Computed values

PBE gives Ag6SiMoO8 (R3) a volume of 15.8 Å³ per atom.

PBE predicts that NbC (P63/mmc) (at 10 GPa) has a volume of 12.6 Å³ per atom. As measured, NbC (Fm-3m) at ambient pressure has a volume of 11.16 Å³/atom (diffraction).

PBEsol gives kappa-Al2O3 (-2% biaxial strain in the (001) plane) a volume of 8.8 Å³ per atom. In experiments on unstrained Al2O3 (Pna21), the volume is 9.03 Å³/atom (diffraction).

PBEsol gives In2Ga2N3As (R3m) a volume of 15.9 Å³ per atom.

CHGNet 0.3.0 (machine-learned potential) predicts that Li2TiO3 (C2/c) has a volume of 9.0 Å³ per atom.

PBE predicts that HgZnS2 (R3m) (at 2 GPa) has a volume of 22.7 Å³ per atom.

rVV10 predicts that SnGeSb4Se8 (R-3m) has a volume of 27.6 Å³ per atom.

r2SCAN gives Cd2ZnSSe2 (Cm) (+1% biaxial strain in the (100) plane) a volume of 25.8 Å³ per atom.

PET-OMat-S (machine-learned potential) predicts that In5PAs4 (I-4m2) has a volume of 29.0 Å³ per atom.

PBEsol predicts that Hg2SSe (R-3m) has a volume of 21.7 Å³ per atom.

r2SCAN gives 1:2 ordered perovskite Ba3MgNb2O9 (at 5 GPa) a volume of 13.3 Å³ per atom. In experiments on Ba3MgNb2O9 (P-3m1) at ambient pressure, the volume is 13.65 Å³/atom (diffraction).

r2SCAN gives CsKGe2Br6 (Pm) a volume of 36.5 Å³ per atom.